Simulation summary

According to EAM (force field), Ag5Pd3Al (Imm2) (ε_biax = +1.2% in the (010) plane) has a mean atomic volume of 16 Å³ per atom.
According to GGA-PBEsol, chalcopyrite ZnSiAs2 has a mean atomic volume of 21 Å³ per atom.
At the optPBE-vdW level, cubic BaFeO3 (Pm-3m) (-2.4% uniaxial strain along [111]) shows a mean atomic volume of 12 Å³ per atom. When unstrained BaFeO3 (R3m) is measured, the volume is 13.08 Å³/atom (293 K, diffraction).
At the PET-OMat-S (machine-learned potential) level, CoIn6 (P4/mmm) (+2% uniaxial strain along [100]) shows a mean atomic volume of 24 Å³ per atom.